First-principles data

Calculations on RbKPtP2 (Cmcm) with r2SCAN+rVV10 yield a volume of 27.3 Å³ per atom.
With DFT (r2SCAN), we obtain for the dysprosium platinum silicide DyPtSi (Pnma) a volume of 18.5 Å³ per atom. Experimentally, it has a volume of 18.26 Å³/atom (diffraction).
Calculations on YCu2B2C (I4/mmm) with DFT (r2SCAN) yield a volume of 11.4 Å³ per atom.
With DFT (r2SCAN), we obtain for YCd₂SbO₆ (R3) a volume of 13.2 Å³ per atom.
Calculations on Sc2InSe4 (Cmcm) with DFT (r2SCAN) yield a volume of 23.8 Å³ per atom.
Calculations on the Ca-Cu compound CaCu₃ (R3̄m) with DFT (r2SCAN) yield a volume of 15.8 Å³ per atom.
Calculations on the Nb-Cu-Zn-Al compound NbCuZnAl (Pmmm) with DFT (r2SCAN) yield a volume of 14.6 Å³ per atom.
Calculations on the manganese palladium sulfide MnPdS₂ (R3̄m) with DFT (r2SCAN) yield a volume of 17.7 Å³ per atom.
Calculations on Tl₂Cr₂AsS₆ (C2/m) with DFT (r2SCAN) yield a volume of 22.3 Å³ per atom.
With r2SCAN+rVV10, we obtain for the cesium mercury aluminum iodide CsHgAl₂I₈ (P3̄) a volume of 42.0 Å³ per atom.
With DFT (r2SCAN), we obtain for CrAu8Al2 (C2/m) a volume of 16.8 Å³ per atom.
Calculations on Ti₂FeRh₂CuAl₂ (P4̄m2) with DFT (r2SCAN) yield a volume of 13.6 Å³ per atom.
Calculations on the Hf-Zr-Ti-Al compound HfZrTiAl (I4̄m2) with DFT (r2SCAN) yield a volume of 19.5 Å³ per atom.
Calculations on RbFeSeS (Immm) with r2SCAN+rVV10 yield a volume of 27.6 Å³ per atom.
With DFT (r2SCAN), we obtain for the platinum copper boride Pt₂Cu₅B (Pbam) a volume of 11.9 Å³ per atom.
With DFT (r2SCAN), we obtain for the Y-Mg-Au compound YMg₃Au₂ (Pmc2₁) a volume of 21.3 Å³ per atom.
Calculations on the potassium silver plutonium oxide K₃AgPu₂O₉ (P3̄m1) with r2SCAN+U yield a volume of 15.2 Å³ per atom.
Calculations on the rubidium zinc platinum oxide Rb₂ZnPt₂O₆ (C2/m) with DFT (r2SCAN) yield a volume of 14.7 Å³ per atom.
With DFT (r2SCAN), we obtain for BeSeO3 (Pbca) a volume of 12.1 Å³ per atom.
Calculations on the holmium tungsten oxide Ho₆WO₁₂ (R3̄) with DFT (r2SCAN) yield a volume of 13.2 Å³ per atom. Experimentally, Ho6WO12 (R-3) has a volume of 13.48 Å³/atom (diffraction).
With DFT (r2SCAN), we obtain for Na(O₂)₂ (P4/mbm) a volume of 12.8 Å³ per atom.
Calculations on the iron scandium iodide Fe₂ScI₈ (C2/m) with r2SCAN+U+rVV10 yield a volume of 38.5 Å³ per atom.
With DFT (r2SCAN), we obtain for ScMg3In (R3m) a volume of 22.5 Å³ per atom.
Calculations on the Y-Ir-Pt-Zn compound Y₃IrPt₂Zn₃ (P6̄2m) with DFT (r2SCAN) yield a volume of 19.4 Å³ per atom.
Calculations on the silver indium selenide Ag₂InSe₃ (Cc) with r2SCAN+rVV10 yield a volume of 26.8 Å³ per atom.
With r2SCAN+rVV10, we obtain for the actinium gallium sulfide AcGaS₃ (C2/m) a volume of 24.4 Å³ per atom.
With DFT (r2SCAN), we obtain for the silver fluoride Ag₂F₃ (P4mm) a volume of 16.2 Å³ per atom.
Calculations on C₂H₄N₆O₄ (P1̄) with r2SCAN+rVV10 yield a volume of 9.9 Å³ per atom. In the lab, it shows a volume of 10.45 Å³/atom (153 K, diffraction).
Calculations on Li2Sr2Nb4O13 (I4/mmm) with DFT (r2SCAN) yield a volume of 12.6 Å³ per atom.
Calculations on CaMg3Zn (P21/m) with DFT (r2SCAN) yield a volume of 24.3 Å³ per atom.
Calculations on the Nb-In compound Nb₃In (Cmcm) with DFT (r2SCAN) yield a volume of 18.7 Å³ per atom. In experiments on Nb3In (Pm-3n), the volume is 18.64 Å³/atom (diffraction).
With r2SCAN+rVV10, we obtain for KInSiSe₂S (C2/m) a volume of 28.0 Å³ per atom.